DFT results

fcc Co by PBE (remark: doubtful) => elastic constant C12 172.7 GPa, Poisson's ratio (Hill average) 0.289, longitudinal speed of sound in a polycrystal 6.277 km/s [experiment: C12 = 160 GPa (298 K), Poisson's ratio = 0.337 (β (fcc), 298 K); Co (P63/mmc): longitudinal speed of sound = 5.73 km/s (polycrystal)]
fcc Ni by PBEsol => elastic constant C12 184.0 GPa, elastic constant C44 149.4 GPa, largest spin moment on one atom 0.628 μB [experiment: C12 = 154.9 GPa (fcc, 298 K), C44 = 118 GPa (fcc, single crystal), ordered moment = 0.62 μB (for Ni, neutron scattering)]
bcc Fe (Im-3m) by r2SCAN => elastic constant C12 153.1 GPa, elastic constant C44 103.0 GPa, largest spin moment on one atom 2.787 μB [experiment: C12 = 141 GPa (α, bcc, single crystal, 298 K), C44 = 112 GPa (bcc, single crystal, 298 K), ordered moment = 2.18 μB (for Fe, spin moment, 3d plus 4s, neutron diffraction)]